Calculated properties

| Formula | Symmetry | Case | measured | Method | Drude plasma frequency [eV] |
|---|---|---|---|---|---|
| cubic ThTe (thorium monotelluride) | Pm-3m | - | - | r2SCAN+rVV10, from the optical spectrum | 4.38 |
| Nb3S4 | P63/m | - | - | r2SCAN+rVV10, from the optical spectrum | 1.76 |
| tetragonal K3RhAs | P4/nmm | wavelength: 633, thickness: 10 | - | PBEsol, from the optical spectrum | 2.95 |
| SrMgCd3 | I-4m2 | - | - | r2SCAN, from the optical spectrum | 6.21 |
| monoclinic TlAg4Te4 | C2/m | - | - | r2SCAN+rVV10, from the optical spectrum | 4.23 |
| trigonal TiReMn | P-3m1 | - | - | r2SCAN, from the optical spectrum | 4.21 |
| monoclinic CaIn7Sn | Cm | - | - | r2SCAN, from the optical spectrum | 5.46 |
| tetragonal BaPdGe3 | I4mm | - | - | r2SCAN, from the optical spectrum | 5.00 |
| rhombohedral LiMg2Ga2 | R-3m | wavelength: 250, thickness: 10 | - | PBEsol, from the optical spectrum | 7.24 |
| low-temperature covellite (copper(II) sulphide) | - | - | CuS (P63/mmc): plasma energy 4.02 eV (nanostructure, Drude fit) | r2SCAN+rVV10, from the optical spectrum | 3.46 |
| Li2H | R-3m | - | - | r2SCAN, from the optical spectrum | 4.82 |
| hexagonal K2Ga6Ge | P6/m | wavelength: 633, thickness: 10 | - | PBE, from the optical spectrum | 7.20 |
| hexagonal Hg3I | P-62m | - | - | r2SCAN+rVV10, from the optical spectrum | 4.94 |
| rhombohedral PbBi2Nb2S4 | R-3m | - | - | r2SCAN+rVV10, from the optical spectrum | 5.14 |
| Na7CdBC57 | P1 | - | - | r2SCAN, from the optical spectrum | 2.96 |
| L21 Au2CuAl | - | - | - | r2SCAN, from the optical spectrum | 9.13 |